First-principles data

| formula | symmetry | system | method | remark | result | measured |
|---|---|---|---|---|---|---|
| L12 MnZn₃ | Pm-3m, cubic | neutral hydrogen interstitial defect, 32-atom simulation cell | vdW-DF-C09 | not the ground state | density of states within about 0.4 eV of the Fermi energy 0.526 states/eV per atom; spin polarization near E_F -21.82 %; total magnetic moment per cell 20.83 μ_B; largest local magnetic moment (spin contribution) 2.846 μ_B | - |
| T2-phase sodium niobium oxide | - | - | rev-vdW-DF2 | - | volume 12.1 A^3/atom | NaNbO3 (Pbcm): volume = 11.92 Å³/atom (diffraction) |
| In₂AlAs₂Sb | P3m1, trigonal | (11-20) surface plane, 6.5 Å thin film | r2SCAN meta-GGA | - | electron affinity 4.55 eV | - |
| Ga2Ge2O7 | C2/c | - | SevenNet-l3i5 (machine-learned potential) | - | compression modulus 91 GPa | - |
| MoS2 | - | neutral S-on-Mo antisite in a sheet, under +1.5% of biaxial strain in its plane, 36-atom cell | HSE06@PBE | - | calculated maximum gap around the Fermi energy 0.884 eV; calculated highest occupied to lowest unoccupied eigenvalue gap 0.884 eV | - |
| perovskite RbMnF3 | Pm-3m | neutral H interstitial, 30-atom cell | DFT (PBE) | - | largest host-atom relaxation distance 0.666 Å | - |
| MgAg | R-3m | (11-20) surface, 8.9 Å film | DFT-LDA | - | E_vac − E_F 3.62 eV | - |
| ordered TiGe₀.₅Si₁.₅ | C222₁, orthorhombic | (110) surface plane, 17.9 Å thin film | DFT (PBEsol) | - | E_vac − E_F 4.83 eV | - |
| cadmium metastannate | C2/m, monoclinic | neutral tin on the cadmium site, 30-atom simulation cell, with respect to the elemental phases | DFT (PBEsol) | - | energy of formation -0.27 eV | - |
| HfZr3 | P63/mmc | (0001) surface, 10.2 Å film | WC | doubtful: it includes the strain energy of another functional's geometry | γ_surf 1.81 J/m2 | - |
| tetragonal BaFe2As2 | I4/mmm | (101) surface, 11.4 Å film | PET-OMat-S (machine-learned potential) | - | γ_surf 0.82 J/m2 | - |
| Cd₃SSeTe | P3m1, trigonal | bismuth-for-tellurium substitution, (0001) biaxial strain ε_∥ = -1.5% (ordered-cell indexing), 1 of 4 sublattice sites | r2SCAN+rVV10 | doubtful: the moment doesn't fit the electron count, so bands are partly filled on this k-mesh | total magnetic moment per cell 0.667 μ_B; largest local magnetic moment (spin contribution) 0.203 μ_B | - |
| alpha-CTa₂ | P-3m1, trigonal | (11-20) surface plane, 6.2 Å thin film | DFT (PBEsol) | - | E_vac − E_F 3.68 eV | - |
| ordered InP₀.₈As₀.₂ | Cm, monoclinic | neutral phosphorus-site vacancy (site 2 of 4), 30-atom simulation cell | HSEsol | - | calculated maximum gap around the Fermi energy 0.973 eV; calculated highest occupied to lowest unoccupied eigenvalue gap 0.000 eV | - |
| elemental silver | - | (001) surface plane, 8.2 Å thin film | DFT (PBEsol) | - | E_vac − E_F 4.35 eV | work function = 4.64 eV (fcc, single crystal, (001) face) |
| Pt2SSe3 | P-3m1 | neutral Pt vacancy (site 1 of 3), 36-atom cell | PBE+D3(BJ) | - | average displacement of first-nearest-neighbor atoms away from the defect site 0.029 Å; largest host-atom relaxation distance 0.123 Å | - |